| formula | space group | system | experimental value | functional | volume [Å³ per atom] |
|---|---|---|---|---|---|
| La3NbO7 | Cmcm | +0.8% [010] uniaxial strain | unstrained La3NbO7 (Cmcm): volume = 15.01 Å³/atom (diffraction) | HSE06 | 14.9 |
| Cu2Ni2TeO6 | C2/m | - | - | HSE06 | 11.3 |
| Ga5AsSb4 | I-4 | under biaxial strain of +0.75% in the (110) plane | - | MACE-MPA-0 (machine-learned potential) | 28.8 |
| LiLa2RuO6 | C2/m | - | LiLa2RuO6 (P21/c): volume = 12.20 Å³/atom (diffraction) | SevenNet-l3i5 (machine-learned potential) | 12.6 |